Relaxed structures from a DFT study of interstitial W in Sb2S3 (Pnma)

They can include metastable forms and reference structures, such as a clean host or a free molecule. Learned potentials proposed many of the starting structures, and made any amorphous part.

A periodic cell (S36Sb24W, charge +4), relaxed in r2SCAN+rVV10 with forces of up to 0.37 eV/Å left:
61
Lattice="0 0 -11.2231 0 -11.4668 0 -11.522 0 0" pbc="T T T"
Sb -9.637 -7.069 -10.57
Sb -5.755 -7.061 -10.394
Sb -1.997 -7.046 -10.37
S -9.613 -1.508 -10.066
S -5.461 -1.291 -10.053
S -2.217 -1.277 -10.048
S -9.629 -9.377 -9.59
S -5.704 -9.483 -9.503
S -2.034 -9.484 -9.496
Sb -3.827 -3.035 -9.398
W -3.86 -11.027 -9.244
S -7.666 -6.406 -8.8
S -0.072 -6.417 -8.792
S -3.873 -6.328 -8.656
Sb -11.516 -2.494 -8.718
Sb -7.698 -2.496 -8.697
S -7.635 -0.43 -7.317
S -0.026 -0.441 -7.308
S -3.846 -0.29 -7.174
Sb -11.502 -8.364 -7.12
Sb -7.693 -8.348 -7.133
Sb -3.824 -8.265 -6.98
S -9.582 -3.317 -6.814
S -5.736 -3.351 -6.562
S -1.9 -3.353 -6.545
S -9.602 -7.166 -5.999
S -5.828 -7.14 -5.879
S -1.813 -7.133 -5.863
Sb -9.577 -1.043 -5.705
Sb -5.873 -1.189 -5.366
Sb -1.748 -1.184 -5.353
Sb -3.812 -4.48 -4.985
Sb -11.506 -4.578 -4.833
Sb -7.644 -4.572 -4.82
S -11.5 -10.013 -4.62
S -7.773 -10.017 -4.627
S -3.879 -9.878 -4.612
S -11.459 -2.263 -3.851
S -7.695 -2.27 -3.838
S -3.828 -2.295 -3.815
Sb -5.851 -8.806 -3.4
Sb -1.9 -8.808 -3.393
Sb -9.632 -8.935 -3.274
S -1.873 -5.19 -3.151
S -5.757 -5.199 -3.149
S -9.582 -5.143 -3.092
S -5.849 -11.063 -2.071
S -1.888 -11.061 -2.079
S -9.632 -11.028 -1.857
Sb -5.831 -3.193 -1.679
Sb -1.792 -3.195 -1.669
Sb -9.563 -3.197 -1.392
S -3.872 -8.099 -1.296
S -7.656 -8.17 -0.974
S -0.078 -8.171 -0.986
Sb -3.871 -10.439 -0.776
S -3.793 -4.338 -0.406
S -11.519 -4.296 -0.252
S -7.609 -4.298 -0.252
Sb -11.493 -10.45 -0.079
Sb -7.766 -10.449 -0.045

A periodic cell (S36Sb24W, charge +4, atomic moments summing to 1.6 μB), relaxed in r2SCAN+rVV10 with forces of up to 0.18 eV/Å left:
61
Lattice="0 0 -11.2231 0 -11.4668 0 -11.522 0 0" pbc="T T T"
Sb -9.628 -7.035 -10.557
Sb -5.748 -7.073 -10.394
Sb -1.99 -7.061 -10.361
S -9.603 -1.495 -10.077
S -5.517 -1.313 -10.077
S -2.201 -1.287 -10.095
S -9.631 -9.359 -9.6
S -5.712 -9.449 -9.4
S -2.005 -9.433 -9.373
Sb -3.835 -3.024 -9.39
W -3.866 -11.049 -9.313
S -7.664 -6.416 -8.79
S -0.055 -6.413 -8.78
S -3.864 -6.297 -8.666
Sb -11.486 -2.496 -8.705
Sb -7.703 -2.503 -8.719
S -7.647 -0.445 -7.322
S -0.014 -0.432 -7.313
S -3.826 -0.405 -7.208
Sb -11.498 -8.363 -7.11
Sb -7.702 -8.354 -7.106
Sb -3.834 -8.266 -6.996
S -9.602 -3.33 -6.813
S -5.753 -3.388 -6.565
S -1.889 -3.361 -6.561
S -9.596 -7.152 -5.97
S -5.831 -7.142 -5.876
S -1.829 -7.149 -5.872
Sb -9.581 -1.082 -5.677
Sb -5.824 -1.171 -5.462
Sb -1.8 -1.151 -5.436
Sb -3.808 -4.478 -4.99
Sb -11.508 -4.575 -4.803
Sb -7.627 -4.58 -4.801
S -11.493 -10.013 -4.596
S -7.78 -10.019 -4.603
S -3.885 -9.876 -4.637
S -11.473 -2.279 -3.838
S -7.687 -2.29 -3.828
S -3.825 -2.291 -3.843
Sb -5.852 -8.807 -3.411
Sb -1.9 -8.811 -3.405
Sb -9.63 -8.901 -3.282
S -9.582 -5.197 -3.063
S -5.74 -5.206 -3.142
S -1.888 -5.201 -3.14
S -5.832 -11.058 -2.076
S -1.902 -11.056 -2.077
S -9.632 -11.016 -1.826
Sb -5.833 -3.176 -1.7
Sb -1.787 -3.188 -1.68
Sb -9.57 -3.228 -1.44
S -3.868 -8.09 -1.26
S -7.648 -8.151 -0.977
S -0.078 -8.147 -0.991
Sb -3.87 -10.432 -0.779
S -3.803 -4.324 -0.381
S -7.592 -4.281 -0.26
S -0.011 -4.291 -0.248
Sb -11.491 -10.413 -0.06
Sb -7.795 -10.431 -0.064

A periodic cell (S36Sb24W, charge +2), relaxed in r2SCAN+rVV10 with forces of up to 0.27 eV/Å left:
61
Lattice="0 0 -11.2231 0 -11.4668 0 -11.522 0 0" pbc="T T T"
Sb -5.868 -6.94 -10.761
Sb -1.876 -6.948 -10.759
Sb -9.627 -6.861 -10.536
S -1.684 -1.251 -10.242
S -9.611 -1.421 -10.07
S -6.002 -1.269 -10.149
S -5.819 -9.181 -9.704
S -1.927 -9.173 -9.697
W -3.838 -1.947 -9.75
S -9.622 -9.141 -9.587
S -3.896 -6.434 -9.014
Sb -7.717 -2.687 -9.003
Sb -11.52 -2.622 -8.982
S -7.672 -6.242 -8.866
S -0.046 -6.24 -8.864
Sb -3.787 -3.95 -8.118
S -3.787 -0.992 -7.523
Sb -7.669 -8.239 -7.312
Sb -0.008 -8.235 -7.307
S -11.474 -0.617 -7.303
S -7.708 -0.633 -7.33
Sb -3.841 -8.313 -7.135
S -5.9 -3.607 -6.372
S -9.577 -3.582 -6.336
S -1.711 -3.565 -6.278
S -9.599 -7.146 -6.049
S -5.734 -7.104 -6.023
S -1.941 -7.092 -6.033
Sb -5.797 -1.262 -5.7
Sb -9.576 -1.204 -5.622
Sb -1.816 -1.233 -5.582
S -3.881 -10.009 -4.757
S -7.716 -10.023 -4.724
S -0.05 -10.004 -4.724
Sb -11.4 -4.624 -4.63
Sb -7.696 -4.646 -4.611
Sb -3.782 -4.639 -4.489
S -11.508 -2.295 -3.653
S -7.614 -2.312 -3.706
S -3.808 -2.305 -3.694
Sb -9.63 -8.946 -3.455
Sb -5.815 -8.942 -3.438
Sb -1.945 -8.925 -3.432
S -5.687 -5.158 -2.787
S -1.918 -5.205 -2.798
S -9.547 -5.144 -2.825
S -9.631 -10.955 -1.944
S -5.781 -10.959 -1.904
S -1.951 -10.945 -1.908
Sb -5.843 -2.896 -1.724
Sb -1.751 -2.994 -1.649
Sb -9.561 -3.009 -1.413
S -7.729 -8.012 -1.193
S -3.862 -8.023 -1.208
S -0.01 -7.988 -1.194
Sb -3.87 -10.276 -0.153
Sb -0.011 -10.253 -0.18
S -11.472 -4.162 -0.214
S -7.614 -4.114 -0.216
Sb -7.725 -10.258 -0.149
S -3.819 -3.72 -0.034

A periodic cell (S36Sb24W, charge +2, atomic moments summing to 1.5 μB), relaxed in r2SCAN+rVV10 with forces of up to 0.20 eV/Å left:
61
Lattice="0 0 -11.2231 0 -11.4668 0 -11.522 0 0" pbc="T T T"
Sb -5.908 -6.937 -10.797
Sb -1.901 -6.938 -10.77
Sb -9.654 -6.855 -10.544
S -6.03 -1.264 -10.264
S -1.738 -1.326 -10.2
S -9.631 -1.404 -10.116
S -5.859 -9.183 -9.74
S -1.975 -9.156 -9.688
S -9.654 -9.133 -9.593
W -3.967 -2.001 -9.644
S -4 -6.453 -9.02
Sb -7.728 -2.637 -8.992
S -7.695 -6.227 -8.888
S -0.078 -6.224 -8.876
Sb -11.497 -2.585 -8.912
Sb -3.859 -4.093 -7.963
S -3.729 -0.839 -7.556
S -7.625 -0.581 -7.421
Sb -7.693 -8.218 -7.319
Sb -0.037 -8.224 -7.334
S -11.385 -0.569 -7.303
Sb -3.873 -8.332 -7.13
S -5.915 -3.559 -6.5
S -9.489 -3.56 -6.396
S -1.659 -3.456 -6.37
S -9.624 -7.127 -6.068
S -1.975 -7.087 -6.058
S -5.757 -7.099 -6.027
Sb -5.652 -1.195 -5.826
Sb -9.487 -1.193 -5.631
Sb -1.688 -1.172 -5.501
S -7.746 -10.003 -4.731
S -3.912 -9.99 -4.75
S -0.082 -9.992 -4.742
Sb -11.422 -4.554 -4.691
Sb -7.713 -4.654 -4.605
Sb -3.716 -4.615 -4.465
S -3.794 -2.266 -3.754
S -11.422 -2.204 -3.79
S -7.55 -2.345 -3.711
Sb -9.659 -8.936 -3.466
Sb -5.845 -8.917 -3.442
Sb -1.966 -8.912 -3.429
S -9.57 -5.14 -2.884
S -5.617 -5.192 -2.819
S -1.87 -5.131 -2.818
S -9.688 -10.941 -1.951
S -5.821 -10.945 -1.921
S -1.971 -10.937 -1.913
Sb -5.793 -2.939 -1.753
Sb -1.758 -2.932 -1.476
Sb -9.544 -3.015 -1.421
S -7.783 -8.007 -1.218
S -3.89 -8.029 -1.218
S -0.055 -7.988 -1.173
S -7.609 -4.122 -0.271
Sb -7.766 -10.252 -0.173
Sb -3.914 -10.273 -0.162
Sb -0.056 -10.264 -0.165
S -11.45 -4.184 -0.216
S -3.733 -3.767 -0.034

A periodic cell (S36Sb24W), relaxed in r2SCAN+rVV10 with forces of up to 0.22 eV/Å left:
61
Lattice="0 0 -11.2231 0 -11.4668 0 -11.522 0 0" pbc="T T T"
Sb -1.682 -6.666 -10.565
Sb -5.524 -6.926 -10.449
Sb -9.49 -6.782 -10.328
S -2.002 -1.587 -10.274
S -9.695 -1.414 -10.214
S -5.824 -1.417 -10.181
S -5.727 -9.232 -9.585
S -9.509 -9.113 -9.545
S -1.911 -9.963 -9.099
Sb -0.055 -2.662 -9.023
Sb -3.928 -2.594 -8.944
Sb -7.765 -2.518 -8.933
S -7.562 -6.211 -8.658
S -0.019 -6.128 -8.655
S -3.668 -6.383 -8.618
W -1.585 -8.037 -8.229
S -0.104 -0.658 -7.45
S -3.904 -0.566 -7.426
S -7.759 -0.492 -7.426
Sb -10.861 -9.207 -7.008
Sb -7.608 -8.143 -6.996
Sb -3.922 -8.377 -6.855
S -9.677 -3.434 -6.686
S -1.993 -3.465 -6.627
S -5.824 -3.417 -6.648
S -9.666 -7.222 -5.992
S -2.027 -7.108 -5.929
Sb -9.679 -1.179 -5.701
Sb -5.865 -1.163 -5.658
Sb -2.027 -1.18 -5.676
S -6.154 -6.949 -5.444
Sb -3.871 -4.532 -4.887
Sb -0.03 -4.543 -4.893
Sb -7.688 -4.539 -4.831
S -3.828 -9.961 -4.567
S -0.051 -9.955 -4.601
S -7.679 -9.991 -4.44
S -0.047 -2.278 -3.912
S -7.738 -2.178 -3.928
S -3.906 -2.239 -3.915
Sb -1.963 -8.785 -3.354
Sb -9.581 -8.788 -3.31
Sb -5.835 -8.702 -3.307
S -9.623 -5.155 -3.111
S -1.968 -5.174 -3.138
S -5.828 -5.081 -3.075
S -1.873 -10.857 -1.873
S -9.656 -10.859 -1.843
S -5.702 -10.905 -1.826
Sb -9.577 -3.094 -1.641
Sb -5.803 -3.072 -1.562
Sb -1.957 -3.134 -1.619
S -7.649 -7.957 -1.075
S -11.5 -7.903 -0.97
S -3.717 -7.987 -0.933
S -3.906 -4.259 -0.373
S -11.484 -4.208 -0.427
S -7.701 -4.223 -0.322
Sb -3.876 -10.33 -0.171
Sb -11.426 -10.233 -0.144
Sb -7.574 -10.205 -0.015

A periodic cell (S36Sb24W, atomic moments summing to 1.6 μB), relaxed in r2SCAN+rVV10 with forces of up to 0.13 eV/Å left:
61
Lattice="0 0 -11.2231 0 -11.4668 0 -11.522 0 0" pbc="T T T"
Sb -3.752 -10.353 -11.117
Sb -1.701 -6.628 -10.632
Sb -5.502 -6.926 -10.392
Sb -9.473 -6.773 -10.344
S -2.004 -1.571 -10.276
S -9.684 -1.418 -10.233
S -5.828 -1.436 -10.204
S -5.736 -9.238 -9.53
S -9.537 -9.082 -9.507
S -1.928 -9.821 -9.221
Sb -0.056 -2.65 -9.038
Sb -3.925 -2.604 -8.957
Sb -7.756 -2.529 -8.956
S -7.578 -6.212 -8.683
S -11.52 -6.048 -8.718
S -3.713 -6.394 -8.585
W -1.563 -7.85 -8.213
S -3.896 -0.564 -7.454
S -0.089 -0.628 -7.471
S -7.756 -0.49 -7.456
Sb -7.661 -8.188 -7.055
Sb -10.898 -9.154 -6.991
Sb -4.016 -8.407 -6.693
S -1.981 -3.458 -6.662
S -9.666 -3.423 -6.683
S -5.816 -3.411 -6.676
S -9.627 -7.164 -5.994
S -2.088 -7.132 -5.901
S -5.899 -7.018 -5.726
Sb -5.845 -1.154 -5.687
Sb -2.012 -1.179 -5.699
Sb -9.676 -1.137 -5.742
Sb -7.709 -4.528 -4.888
Sb -3.862 -4.529 -4.908
Sb -0.007 -4.534 -4.899
S -0.071 -9.929 -4.575
S -3.868 -9.982 -4.472
S -7.724 -9.94 -4.511
S -7.718 -2.222 -3.983
S -0.058 -2.268 -3.934
S -3.902 -2.238 -3.933
Sb -9.602 -8.81 -3.293
Sb -1.972 -8.827 -3.202
S -1.958 -5.177 -3.152
Sb -5.866 -8.842 -3.131
S -9.61 -5.112 -3.144
S -5.83 -5.129 -3.128
S -9.66 -10.867 -1.829
S -5.784 -10.927 -1.791
S -1.872 -10.901 -1.78
Sb -1.952 -3.134 -1.653
Sb -5.796 -3.123 -1.604
Sb -9.567 -3.049 -1.641
S -7.66 -7.997 -1.054
S -3.724 -8.066 -0.883
S -0.025 -7.94 -0.949
S -11.465 -4.181 -0.453
S -3.895 -4.272 -0.396
S -7.71 -4.235 -0.351
Sb -11.433 -10.264 -0.066
Sb -7.573 -10.257 -0.018

A periodic cell (S36Sb24W, charge -2), relaxed in r2SCAN+rVV10 with forces of up to 0.22 eV/Å left:
61
Lattice="0 0 -11.2231 0 -11.4668 0 -11.522 0 0" pbc="T T T"
Sb -9.631 -6.937 -10.38
Sb -5.686 -6.948 -10.449
Sb -1.869 -6.79 -10.354
S -9.567 -1.472 -10.162
S -5.897 -1.506 -10.239
S -1.789 -9.364 -9.899
S -2.046 -1.164 -9.792
S -9.627 -9.28 -9.62
S -5.768 -9.273 -9.642
Sb -7.751 -2.601 -8.913
Sb -4.03 -2.613 -8.92
S -7.67 -6.291 -8.77
Sb -11.507 -2.572 -8.821
S -3.747 -6.474 -8.745
S -0.031 -6.378 -8.715
W -2.156 -10.772 -8.035
S -4.223 -0.312 -7.707
S -11.418 -0.299 -7.59
S -7.682 -0.581 -7.298
Sb -3.683 -8.779 -6.879
Sb -0.375 -8.834 -6.872
Sb -7.683 -8.21 -6.944
S -9.727 -3.335 -6.669
S -5.68 -3.348 -6.612
S -1.823 -3.261 -6.642
S -1.97 -7.216 -5.856
S -9.451 -6.964 -5.803
Sb -1.622 -0.818 -5.8
S -6.017 -6.91 -5.683
Sb -5.822 -1.149 -5.476
Sb -9.387 -1.21 -5.411
Sb -7.733 -5.087 -4.906
Sb -0.051 -4.485 -4.927
Sb -3.89 -4.414 -4.889
S -7.657 -9.949 -4.652
S -3.87 -10.025 -4.523
S -0.007 -9.973 -4.529
S -7.646 -2.165 -3.906
S -3.807 -2.207 -3.841
S -11.329 -2.402 -3.638
Sb -5.798 -8.857 -3.26
Sb -9.546 -8.816 -3.215
Sb -1.937 -8.846 -3.209
S -5.714 -5.157 -3.113
S -1.921 -5.144 -3.107
S -9.532 -5.345 -3.027
S -9.529 -11.001 -1.978
S -1.932 -11.036 -1.956
S -5.805 -11.002 -1.917
Sb -1.854 -3.1 -1.737
Sb -9.534 -3.247 -1.64
Sb -5.756 -3.145 -1.524
S -11.469 -8.139 -1.234
S -3.851 -8.114 -1.155
S -7.689 -8.073 -1.113
Sb -11.479 -10.423 -0.269
S -7.558 -4.365 -0.27
S -11.504 -4.149 -0.312
S -3.77 -4.124 -0.301
Sb -3.935 -10.406 -0.234
Sb -7.72 -10.298 -0.035

A periodic cell (S36Sb24W, charge -2, atomic moments summing to 1.6 μB), relaxed in r2SCAN+rVV10 with forces of up to 0.11 eV/Å left:
61
Lattice="0 0 -11.2231 0 -11.4668 0 -11.522 0 0" pbc="T T T"
Sb -0.199 -10.186 -10.993
Sb -5.785 -6.442 -10.622
Sb -9.729 -6.895 -10.474
Sb -2.041 -6.435 -10.547
W -3.944 -8.443 -10.405
S -9.619 -1.419 -10.176
S -5.829 -1.553 -10.134
S -1.887 -1.586 -10.132
S -9.611 -9.167 -9.491
S -2.038 -9.5 -9.285
S -5.622 -9.459 -8.946
Sb -3.857 -2.669 -8.852
Sb -11.481 -2.642 -8.896
Sb -7.757 -2.626 -8.922
S -7.554 -6.331 -8.778
S -0.106 -6.344 -8.755
S -3.818 -6.3 -8.674
Sb -7.389 -8.394 -7.361
S -11.494 -0.583 -7.415
S -7.715 -0.584 -7.418
S -3.845 -0.598 -7.419
Sb -3.717 -8.386 -6.984
Sb -11.502 -8.29 -7.005
S -5.76 -3.447 -6.625
S -1.914 -3.445 -6.646
S -9.579 -3.466 -6.545
S -5.658 -7.183 -5.937
S -9.64 -7.116 -5.926
S -1.837 -7.089 -5.805
Sb -5.796 -1.159 -5.691
Sb -1.917 -1.181 -5.663
Sb -9.631 -1.122 -5.614
Sb -11.445 -4.568 -4.843
Sb -7.684 -4.547 -4.844
Sb -3.8 -4.541 -4.757
S -11.429 -10.099 -4.614
S -7.717 -10.096 -4.638
S -3.844 -9.931 -4.529
S -7.645 -2.264 -3.902
S -3.818 -2.239 -3.882
S -0.031 -2.244 -3.924
Sb -9.572 -8.93 -3.512
Sb -5.774 -8.833 -3.223
Sb -2.009 -8.819 -3.126
S -9.585 -5.088 -3.078
S -5.748 -5.121 -3.066
S -1.878 -5.126 -3.046
S -5.825 -10.992 -1.918
S -1.93 -10.945 -1.782
S -9.581 -10.835 -1.712
Sb -9.593 -2.974 -1.595
S -3.864 -7.862 -1.531
Sb -5.769 -3.06 -1.549
Sb -1.865 -3.08 -1.533
S -7.611 -7.897 -0.974
S -0.128 -7.959 -0.859
S -11.417 -4.199 -0.354
S -7.73 -4.189 -0.388
S -3.82 -4.211 -0.337
Sb -3.946 -10.995 -0.216
Sb -7.782 -10.201 -0.08

A periodic cell (S36Sb24W, charge -4), relaxed in r2SCAN+rVV10 with forces of up to 0.12 eV/Å left:
61
Lattice="0 0 -11.2231 0 -11.4668 0 -11.522 0 0" pbc="T T T"
Sb -9.55 -6.9 -10.421
Sb -5.607 -6.891 -10.375
S -9.46 -1.377 -10.397
S -5.911 -1.428 -10.307
Sb -1.905 -5.944 -10.137
S -1.812 -9.269 -9.782
S -2.097 -1.261 -9.793
S -9.643 -9.213 -9.618
S -5.728 -9.2 -9.595
Sb -7.832 -2.588 -9.165
Sb -0.568 -3.532 -9.059
Sb -4.088 -2.602 -9.068
S -7.64 -6.268 -8.783
S -3.831 -6.277 -8.6
S -11.413 -6.231 -8.63
W -2.166 -10.893 -8.018
S -4.255 -0.375 -7.673
S -11.316 -0.205 -7.707
S -7.71 -0.624 -7.297
Sb -7.661 -8.229 -6.871
Sb -0.374 -9.069 -6.849
Sb -3.627 -8.874 -6.822
S -1.785 -3.461 -6.65
S -9.689 -3.466 -6.541
S -5.697 -3.422 -6.538
Sb -1.413 -0.911 -5.946
S -1.948 -7.279 -5.835
S -9.443 -6.954 -5.82
S -5.985 -6.899 -5.696
Sb -5.863 -1.167 -5.551
Sb -9.429 -1.271 -5.468
Sb -7.757 -5.016 -4.939
Sb -11.482 -4.586 -4.864
Sb -3.899 -4.497 -4.889
S -7.629 -9.924 -4.655
S -3.873 -10.085 -4.504
S -0.022 -10.044 -4.494
S -7.659 -2.171 -3.882
S -3.741 -2.274 -3.829
S -11.352 -2.449 -3.603
Sb -5.776 -8.857 -3.229
Sb -1.944 -8.856 -3.206
Sb -9.549 -8.779 -3.116
S -5.717 -5.16 -3.092
S -9.485 -5.302 -3.001
S -1.929 -5.178 -3.045
S -9.51 -10.972 -1.953
S -5.795 -10.97 -1.881
S -1.951 -11.019 -1.895
Sb -1.86 -3.033 -1.875
Sb -9.444 -3.12 -1.617
Sb -5.754 -3.099 -1.65
S -11.487 -8.127 -1.249
S -3.821 -8.06 -1.15
S -7.707 -8.046 -1.145
S -11.413 -4.158 -0.419
S -7.537 -4.328 -0.293
S -3.809 -4.014 -0.324
Sb -7.801 -10.348 -0.096
Sb -3.901 -10.283 -0.105
Sb -0.107 -10.326 -0.105

A periodic cell (S36Sb24W, charge -4, atomic moments summing to 1.5 μB), relaxed in r2SCAN+rVV10:
61
Lattice="0 0 -11.2231 0 -11.4668 0 -11.522 0 0" pbc="T T T"
Sb -9.592 -6.871 -10.403
Sb -5.64 -6.84 -10.358
S -5.94 -1.422 -10.357
S -9.478 -1.341 -10.381
Sb -1.932 -5.897 -10.129
S -1.929 -9.243 -9.754
S -2.058 -1.298 -9.842
S -9.656 -9.209 -9.648
S -5.763 -9.164 -9.613
Sb -7.847 -2.564 -9.167
Sb -0.554 -3.496 -9.085
Sb -4.096 -2.568 -9.115
S -7.684 -6.257 -8.777
S -11.414 -6.259 -8.631
S -3.888 -6.191 -8.601
W -2.063 -10.978 -8.033
S -4.283 -0.34 -7.746
S -11.325 -0.408 -7.587
S -7.668 -0.631 -7.299
Sb -0.277 -9.124 -6.859
Sb -3.598 -8.932 -6.838
Sb -7.69 -8.241 -6.84
S -1.808 -3.401 -6.598
S -9.649 -3.476 -6.5
S -5.68 -3.468 -6.538
S -1.878 -7.33 -5.933
S -9.444 -6.946 -5.777
Sb -1.462 -0.949 -5.803
S -5.965 -6.934 -5.729
Sb -5.697 -1.171 -5.637
Sb -9.333 -1.264 -5.446
Sb -7.714 -4.972 -4.92
Sb -3.87 -4.539 -4.892
Sb -11.44 -4.581 -4.833
S -3.875 -10.095 -4.554
S -7.712 -9.932 -4.642
S -0.05 -10.075 -4.498
S -3.759 -2.311 -3.823
S -7.615 -2.23 -3.847
S -11.334 -2.44 -3.576
Sb -5.783 -8.851 -3.213
Sb -1.937 -8.862 -3.184
Sb -9.551 -8.771 -3.154
S -5.692 -5.199 -3.076
S -9.486 -5.276 -2.995
S -1.915 -5.183 -3.025
S -9.585 -10.96 -1.925
S -5.806 -10.973 -1.908
S -1.973 -10.998 -1.873
Sb -1.842 -3.035 -1.868
Sb -5.753 -3.111 -1.673
Sb -9.422 -3.078 -1.645
S -0.037 -8.089 -1.252
S -7.729 -8.045 -1.218
S -3.883 -8.047 -1.207
S -11.418 -4.126 -0.391
S -7.547 -4.319 -0.31
S -3.81 -4.013 -0.306
Sb -7.798 -10.331 -0.14
Sb -0.098 -10.272 -0.09
Sb -3.91 -10.237 -0.055

A periodic cell (S36Sb24W, charge +6), relaxed in r2SCAN+rVV10 with forces of up to 0.12 eV/Å left:
61
Lattice="0 0 -11.2231 0 -11.4668 0 -11.522 0 0" pbc="T T T"
Sb -9.616 -7.015 -10.556
Sb -5.753 -7.002 -10.426
Sb -1.964 -6.967 -10.414
S -9.576 -1.503 -10.061
S -5.478 -1.229 -10.073
S -2.221 -1.204 -10.075
S -9.625 -9.344 -9.599
S -2.056 -9.451 -9.454
S -5.633 -9.459 -9.405
Sb -3.828 -2.977 -9.393
W -3.834 -10.962 -9.252
S -7.647 -6.423 -8.794
S -0.061 -6.4 -8.79
S -3.835 -6.338 -8.711
Sb -7.693 -2.475 -8.667
Sb -11.429 -2.496 -8.64
S -7.609 -0.401 -7.307
S -0.022 -0.398 -7.307
S -3.828 -0.271 -7.216
Sb -11.513 -8.332 -7.092
Sb -7.688 -8.346 -7.086
Sb -3.818 -8.241 -6.872
S -9.581 -3.278 -6.852
S -5.719 -3.348 -6.531
S -1.896 -3.334 -6.549
S -9.601 -7.145 -5.976
S -5.825 -7.092 -5.874
S -1.815 -7.087 -5.841
Sb -9.564 -0.979 -5.73
Sb -5.863 -1.191 -5.332
Sb -1.736 -1.181 -5.347
Sb -3.788 -4.464 -4.976
Sb -11.503 -4.572 -4.756
Sb -7.59 -4.578 -4.764
S -11.484 -9.978 -4.589
S -7.774 -9.982 -4.599
S -3.877 -9.827 -4.619
S -3.811 -2.276 -3.804
S -11.437 -2.236 -3.833
S -7.695 -2.25 -3.833
Sb -5.845 -8.759 -3.381
Sb -1.885 -8.766 -3.37
Sb -9.628 -8.854 -3.314
S -5.731 -5.192 -3.118
S -1.865 -5.18 -3.112
S -9.565 -5.14 -3.06
S -5.838 -11.036 -2.095
S -1.887 -11.037 -2.079
S -9.611 -10.995 -1.82
Sb -5.822 -3.163 -1.67
Sb -1.76 -3.157 -1.666
S -3.865 -8.039 -1.277
Sb -9.552 -3.215 -1.348
S -7.63 -8.122 -0.971
S -0.072 -8.131 -1
Sb -3.87 -10.394 -0.806
S -3.786 -4.285 -0.38
S -7.562 -4.299 -0.233
S -0.008 -4.289 -0.228
Sb -11.466 -10.394 -0.082
Sb -7.796 -10.402 -0.076

A periodic cell (S36Sb24W, charge -3, atomic moments summing to 0.8 μB), relaxed in r2SCAN+rVV10:
61
Lattice="0 0 -11.2231 0 -11.4668 0 -11.522 0 0" pbc="T T T"
Sb -9.553 -6.872 -10.413
Sb -5.611 -6.868 -10.368
S -9.465 -1.363 -10.393
S -5.916 -1.439 -10.32
Sb -1.918 -5.927 -10.134
S -2.083 -1.282 -9.858
S -1.832 -9.26 -9.706
S -9.643 -9.207 -9.639
S -5.769 -9.19 -9.606
Sb -0.528 -3.53 -9.09
Sb -7.837 -2.573 -9.15
Sb -4.07 -2.609 -9.101
S -7.66 -6.268 -8.768
S -11.399 -6.199 -8.63
S -3.868 -6.223 -8.604
W -2.139 -10.96 -8.058
S -4.241 -0.398 -7.704
S -11.353 -0.323 -7.668
S -7.696 -0.616 -7.294
Sb -0.339 -9.098 -6.854
Sb -7.68 -8.226 -6.872
Sb -3.626 -8.877 -6.815
S -5.685 -3.44 -6.555
S -1.796 -3.392 -6.621
S -9.673 -3.47 -6.518
S -1.912 -7.296 -5.904
Sb -1.416 -0.946 -5.852
S -9.451 -6.962 -5.795
S -5.968 -6.931 -5.715
Sb -5.834 -1.193 -5.562
Sb -9.393 -1.271 -5.451
Sb -7.743 -5.003 -4.934
Sb -3.881 -4.507 -4.89
Sb -11.457 -4.581 -4.835
S -3.863 -10.082 -4.561
S -7.665 -9.93 -4.621
S -0.052 -10.05 -4.507
S -7.632 -2.187 -3.881
S -3.747 -2.285 -3.818
S -11.343 -2.441 -3.585
Sb -5.782 -8.847 -3.247
Sb -1.935 -8.846 -3.179
Sb -9.538 -8.758 -3.13
S -5.711 -5.175 -3.098
S -9.484 -5.281 -3.006
S -1.928 -5.181 -3.036
S -9.566 -10.958 -1.932
S -5.779 -10.967 -1.901
S -1.966 -10.997 -1.886
Sb -1.866 -3.03 -1.881
Sb -9.435 -3.101 -1.59
Sb -5.762 -3.12 -1.644
S -0.01 -8.095 -1.244
S -7.722 -8.046 -1.198
S -3.832 -8.051 -1.137
S -11.411 -4.16 -0.41
S -7.552 -4.337 -0.286
S -3.813 -4.031 -0.324
Sb -7.801 -10.328 -0.098
Sb -3.94 -10.278 -0.112
Sb -0.066 -10.297 -0.13

A periodic cell (S36Sb24W, charge -1, atomic moments summing to 0.8 μB), relaxed in r2SCAN+rVV10 with forces of up to 0.17 eV/Å left:
61
Lattice="0 0 -11.2231 0 -11.4668 0 -11.522 0 0" pbc="T T T"
Sb -1.721 -6.649 -10.581
Sb -5.519 -6.954 -10.422
Sb -9.511 -6.768 -10.269
S -2.01 -1.598 -10.275
S -9.687 -1.419 -10.211
S -5.831 -1.415 -10.176
S -5.733 -9.255 -9.565
S -9.526 -9.098 -9.519
S -1.9 -9.902 -9.293
Sb -0.05 -2.666 -9.014
Sb -3.933 -2.597 -8.946
Sb -7.767 -2.528 -8.937
S -7.573 -6.202 -8.656
S -0.014 -6.069 -8.673
S -3.681 -6.388 -8.631
W -1.549 -7.987 -8.224
S -0.109 -0.64 -7.461
S -3.9 -0.563 -7.436
S -7.763 -0.497 -7.431
Sb -10.881 -9.212 -7.006
Sb -7.608 -8.135 -6.957
Sb -3.866 -8.421 -6.851
S -9.691 -3.421 -6.702
S -1.992 -3.46 -6.639
S -5.821 -3.417 -6.649
S -9.675 -7.204 -5.989
S -2.032 -7.072 -5.927
Sb -9.684 -1.158 -5.719
Sb -2.031 -1.166 -5.693
Sb -5.874 -1.168 -5.642
S -6.145 -6.918 -5.455
Sb -3.854 -4.54 -4.903
Sb -0.011 -4.541 -4.899
Sb -7.668 -4.565 -4.847
S -3.815 -9.994 -4.555
S -0.069 -9.948 -4.582
S -7.707 -9.952 -4.507
S -0.049 -2.276 -3.918
S -7.737 -2.18 -3.939
S -3.904 -2.236 -3.927
Sb -9.593 -8.794 -3.295
Sb -5.847 -8.767 -3.251
Sb -1.975 -8.82 -3.293
S -1.966 -5.17 -3.143
S -9.62 -5.146 -3.113
S -5.828 -5.07 -3.082
S -9.646 -10.869 -1.86
S -5.753 -10.911 -1.844
S -1.863 -10.886 -1.82
Sb -9.577 -3.076 -1.651
Sb -5.81 -3.053 -1.581
Sb -1.96 -3.13 -1.625
S -7.65 -7.976 -1.098
S -0.01 -7.925 -0.972
S -3.706 -8.046 -0.881
S -3.918 -4.252 -0.391
S -11.48 -4.192 -0.438
S -7.701 -4.213 -0.338
Sb -11.424 -10.233 -0.1
Sb -7.543 -10.24 -0.087
Sb -3.773 -10.374 -0.002
